Computed values

compound & symmetry & theory & remark & heat of formation [eV per atom] & expt. \\
\hline
rhombohedral BiI3 & R-3 & r²SCAN & doubtful: it includes the strain energy of another functional's geometry & -0.71 & formation enthalpy = -150 kJ/mol (298 K) \\
Hf₄Zr₄Mo₃WIr₄ & P-43m, No. 215 & r²SCAN+SOC & - & -0.56 & - \\
K₂Li₂RhO₄ & C2/m, No. 12 & GGA-PBEsol & - & -1.42 & - \\
Co4In4Sn2BiSb & Pm & LDA & doubtful: it includes the strain energy of another functional's geometry & -0.03 & - \\
LaPtGe₂ & Cmcm, No. 63 & r²SCAN+SOC & doubtful: it includes the strain energy of another functional's geometry & -1.01 & - \\
ScZrFeGe₂ & C2/m, No. 12 & r²SCAN & - & -0.63 & - \\
stannous selenide (SnSe) & P2₁/m, No. 11 & r²SCAN+rVV10 & - & -0.46 & SnSe (Pnma): formation enthalpy = -91 kJ/mol (298 K, thermochemical tables) \\
Ta₂Ni₅ & Ibam, No. 72 & PET-OMat-S (machine-learned potential) & - & -0.29 & - \\
Ag₅Sn & C2/m, No. 12 & WC & - & -0.02 & - \\
V8W & I4/mmm & HSE & doubtful: it includes the strain energy of another functional's geometry & -0.02 & - \\
TiCoSi₄ & R-3m, No. 166 & GGA-PBEsol & - & -0.49 & - \\
In₅P₂AsSb₂ & Imm2, No. 44 & r²SCAN+SOC & doubtful: it includes the strain energy of another functional's geometry & -0.30 & - \\